Calculated properties

Mg2Co2Ga3 [C2/m] was studied in DFT-r2SCAN, where its average DOS within approximately ±0.2 eV of the Fermi level equals 0.566 states/eV per atom.
GaSb2Se [R3m] (strained +3.6% in shear between [0001] and [11-20]) was studied in r2SCAN+D3(BJ), where its average DOS within approximately ±0.2 eV of the Fermi level equals 0.366 states/eV per atom, its mean magnitude of the group velocity on the Fermi surface equals 5.865 10⁵ m/s, its ΔE vs. the undeformed cell equals 0.561 meV atom⁻¹ and its shear stress equals 0.224 GPa.
Within DFT (LDA), Co2PtMn [Pmmm] (remark: not the ground state; doubtful) is found to have an average DOS within approximately ±0.2 eV of the Fermi level of 1.401 states/eV per atom, a mean magnitude of the group velocity on the Fermi surface of 2.627 10⁵ m/s, a near-E_F spin polarization of -8.22 %, an isotropic shear modulus μ (Hill approximation) of 160.0 GPa, a VRH Young's modulus of 399.9 GPa and a polycrystalline Poisson's ratio ν (Hill average) of 0.250.
MnCo2Mg3 [P4/mmm] (fixed MnCo2Tl3 cell) was studied in PBEsol+SOC, where its average DOS within approximately ±0.2 eV of the Fermi level equals 1.046 states/eV per atom, its highest spin moment of any atom equals 3.998 μB and its maximum absolute site-resolved orbital moment m_orb equals 0.103 μB.
rhombohedral perovskite LaCuO3 (-1% (0001) biaxial strain) was studied in DFT-PBEsol, where its average DOS within approximately ±0.2 eV of the Fermi level equals 0.253 states/eV per atom, its ΔE vs. the undeformed cell equals 2.149 meV atom⁻¹ and its half-trace of the in-plane stress tensor (compression negative) equals -2.709 GPa.
Within DFT-PBEsol, AsAl3N2P2 [P3m1] is found to have an average DOS within approximately ±0.2 eV of the Fermi level of 0.296 states/eV per atom.
Within DFT-PBEsol, Sr2LiAl7 [P-4m2] (remark: doubtful) is found to have an average DOS within approximately ±0.2 eV of the Fermi level of 0.327 states/eV per atom.
Within DFT-r2SCAN, WRu2Pt [Amm2] (-2% (001) biaxial strain) is found to have an average DOS within approximately ±0.2 eV of the Fermi level of 0.681 states/eV per atom, a ΔE vs. the undeformed cell of 18.65 meV atom⁻¹ and a half-trace of the in-plane stress tensor (compression negative) of -10.60 GPa.
Ce2IrGe [P21/m] (fixed La2IrGe cell) was studied in rMS-RPBEl, where its average DOS within approximately ±0.2 eV of the Fermi level equals 1.991 states/eV per atom, its near-E_F spin polarization equals 65.37 % and its highest spin moment of any atom equals 0.595 μB.
Within vdW-DF-cx, PtNi2CuGa4 [P4mm] is found to have an average DOS within approximately ±0.2 eV of the Fermi level of 0.359 states/eV per atom.
Pt2Co5Cu [Cmmm] was studied in DFT-HSE06, where its average DOS within approximately ±0.2 eV of the Fermi level equals 0.266 states/eV per atom, its near-E_F spin polarization equals -32.20 % and its highest spin moment of any atom equals 2.249 μB.
VMoN2 [P-6m2] was studied in DFT-r2SCAN, where its average DOS within approximately ±0.2 eV of the Fermi level equals 0.468 states/eV per atom, its mean magnitude of the group velocity on the Fermi surface equals 4.325 10⁵ m/s, its isotropic shear modulus μ (Hill approximation) equals 236.1 GPa, its VRH Young's modulus equals 581.4 GPa, its single-crystal elastic constant C11 equals 671.5 GPa and its single-crystal elastic constant C12 equals 171.1 GPa.
Within DFT-r2SCAN, ZrRuCoGe [F-43m] is found to have an average DOS within approximately ±0.2 eV of the Fermi level of 0.334 states/eV per atom, a mean magnitude of the group velocity on the Fermi surface of 3.799 10⁵ m/s, a near-E_F spin polarization of 97.57 %, an isotropic shear modulus μ (Hill approximation) of 61.77 GPa, a VRH Young's modulus of 167.3 GPa and a single-crystal elastic constant C11 of 253.5 GPa.
Within DFT-PBEsol, ordered Ge1.5Si1.5C2 [Imm2] (strained +0.75% in shear between [010] and [100]) is found to have an average DOS within approximately ±0.2 eV of the Fermi level of 0.138 states/eV per atom, a ΔE vs. the undeformed cell of 0.150 meV atom⁻¹ and a shear stress of 0.509 GPa.
HfSn2Te6 [C2/m] (-1% [001] uniaxial strain) was studied in MS-B86bl (remark: doubtful), where its average DOS within approximately ±0.2 eV of the Fermi level equals 0.480 states/eV per atom.
Within OFR2, OsNi6Cu [P4/mmm] is found to have an average DOS within approximately ±0.2 eV of the Fermi level of 1.252 states/eV per atom.
WIr2Co [Ama2] was studied in HSEsol+SOC, where its average DOS within approximately ±0.2 eV of the Fermi level equals 0.413 states/eV per atom.
Within DFT-HSE06, CaMn2P2 [I4/mmm] (-1% (001) biaxial strain) is found to have an average DOS within approximately ±0.2 eV of the Fermi level of 0.184 states/eV per atom, a near-E_F spin polarization of 2.06 % and a highest spin moment of any atom of 1.973 μB. Experimentally, CaMn2P2 (P-3m1) has an ordered moment of 4.2 μB (for Mn, give or take 0.5, at a low temperature, by neutron diffraction, on a single crystal).
Within HSE06+D3(BJ), As2Te5 [C2/m] (+2% biaxial strain in the (100) plane) is found to have an average DOS within approximately ±0.2 eV of the Fermi level of 0.062 states/eV per atom.
Y3Pd2In3 [P-62m] (-0.8% (0001) biaxial strain) was studied in r2SCAN+D3(BJ), where its average DOS within approximately ±0.2 eV of the Fermi level equals 0.557 states/eV per atom, its ΔE vs. the undeformed cell equals 1.333 meV atom⁻¹ and its half-trace of the in-plane stress tensor (compression negative) equals -1.106 GPa.
Within r2SCAN+D3(BJ)-ATM, Al3Mo2Cu [P4/mmm] is found to have an average DOS within approximately ±0.2 eV of the Fermi level of 0.495 states/eV per atom.
Within DFT-PBEsol, Fe8Ag [I4/mmm] is found to have an average DOS within approximately ±0.2 eV of the Fermi level of 1.024 states/eV per atom, a near-E_F spin polarization of -18.80 % and a highest spin moment of any atom of 2.476 μB.
TaPtNi2Al4 [R3m] was studied in DFT-HSE06, where its average DOS within approximately ±0.2 eV of the Fermi level equals 0.217 states/eV per atom.
Within DFT-PBEsol, ZrCrIr6 [P4/mmm] is found to have an average DOS within approximately ±0.2 eV of the Fermi level of 0.677 states/eV per atom, a near-E_F spin polarization of 23.75 %, a highest spin moment of any atom of 0.925 μB, a magnetocrystalline anisotropy energy (positive for an easy axis) of -0.176 meV atom⁻¹, a magnetocrystalline anisotropy energy per unit volume (positive values favor an easy axis) of -1.959 MJ/m³ and a local orbital moment on the most magnetic species of 0.016 μB.